spinel cadmium chromium sulfide, under biaxial strain of -0.5% in the (001) plane by r²SCAN => largest spin moment on one atom 2.800 μB, energy relative to the unstrained cell 0.306 meV/atom, mean in-plane stress, positive in tension -0.506 GPa; vs lab value: unstrained CdCr2S4 (normal cubic spinel, Fd-3m): ordered moment = 3 μB (single crystal, for Cr, 2 K, SQUID magnetometry)
Sr2FeO3F (space group P4/nmm, no. 129), under biaxial strain of +1% in the (001) plane by GGA-PBEsol => largest spin moment on one atom 3.318 μB
MgTl2NiF7 (space group Imma, no. 74) by r²SCAN => largest spin moment on one atom 1.750 μB
CsRe2O6 (space group Fd-3m, no. 227) by HSE => largest spin moment on one atom 1.323 μB
KMnAs (space group P4/nmm) by r²SCAN => largest spin moment on one atom 3.946 μB; vs lab value: ordered moment = 4.03 μB (powder, for Mn, 14 K, neutron diffraction)
Li4Cr5O12 (space group P-3, no. 147) by PBE+U => largest spin moment on one atom 2.480 μB
MnP-type iron arsenide, under biaxial strain of -0.75% in the (100) plane by GGA-PBE => largest spin moment on one atom 1.172 μB; vs lab value: unstrained FeAs (MnP type, Pnma): ordered moment = 0.51 μB (for Fe, double-helix order)
CaCrF4 (space group I4/mcm), spins alternating (101) planes by GGA-PBEsol => largest spin moment on one atom 2.975 μB, energy relative to the ferromagnetic start -1.42 meV per Cr atom